formula	space group	case	method	remark	calculated band gap [eV]	experiment
orthorhombic TaNb2C2	No. 71	lattice fixed to that of ZrNb2C2	LDA	-	0.00	-
monoclinic Na2AcYS4	No. 10	at 4.5 GPa	HSE06	-	3.17	-
tetragonal SrAu2Zn2	No. 139	-	rev-vdW-DF2	-	0.00	-
tetragonal W2NiSi	No. 123	-	HSE06	-	0.00	-
CuAl2-type iron digermanide	-	(110) in-plane biaxial strain of +2.4%, no out-of-plane cell relaxation	OFR2	-	0.00	unstrained FeGe2 (I4/mcm): band gap = 0 eV (metallic, no gap)
trigonal MoSnSSe3	No. 156	at 1.5 GPa	optB88-vdW	-	0.00	-
hexagonal ordered Cs0.5Rb0.5Br	No. 187	1/1 superlattice	HSE06	-	5.11	-
Sr2ZnO2Cl2	I4/mmm	-	PBEsol	-	1.75	band gap = 3.66 eV (powder, 295 K, diffuse reflectance)
trigonal ordered SnS1.5Se0.5	No. 156	-	HSE06+D3(BJ)	-	0.00	-
orthorhombic ScGa2N3	No. 44	lattice fixed to that of ScIn2N3	PBEsol	-	1.41	-
monoclinic sulfur mononitride	No. 14	-	r²SCAN+D3(BJ)	doubtful: a label or description may not fit the structure that was computed	2.36	-
monoclinic AlNO4	No. 4	-	PBEsol	-	5.49	-